* AsTe (I4/mmm): r2SCAN-L formation energy from the elements 0.1 eV per atom
* indium tantalum selenide InTaSe₄ (P2/c): HSE formation energy from the elements -0.6 eV per atom
* RuPt₅ intermetallic (C2/m): PET-MAD-S 1.6 (machine-learned potential) formation energy from the elements 0.0 eV per atom
* FePt₃ intermetallic (I4/mmm): GGA-PBEsol formation energy from the elements -0.2 eV per atom; vs experiment: FePt3 (Pm-3m): formation enthalpy -82.6 kJ/mol (give or take 0.024)
* In₃GaP₃As (Pmm2): GGA-PBEsol formation energy from the elements -0.2 eV per atom
* Au2SnTe3 (Cmc21): vdW-DF-cx (remark: doubtful: the cells may differ in a second way, such as a distortion that only some of them made, so their differences needn't come from the stated change) formation energy from the elements 0.2 eV per atom
* Zr₄BN₃ (Pm3̄m): GGA-PBEsol formation energy from the elements -1.6 eV per atom
* zinc cadmium mercury selenide ZnCd₂HgSe₄ (Cm): DFT-LDA formation energy from the elements -0.5 eV per atom
* B19 AuCd (Pmma): RPA@r2SCAN (remark: doubtful: it includes the strain energy of another functional's geometry) formation energy from the elements -0.2 eV per atom; vs experiment: AuCd (phase not stated): formation enthalpy -9.28 kcal/mol (298.15 K)
* K₄Na₄SOSe₂ (I4mm): r²SCAN formation energy from the elements -1.2 eV per atom
* K2Rb2SSe (P4mm): HSE formation energy from the elements -1.0 eV per atom
* hexagonal Pt₂Si: rMS-RPBEl formation energy from the elements -0.6 eV per atom; vs experiment: Pt2Si (I4/mmm): formation enthalpy -213 kJ/mol (298 K)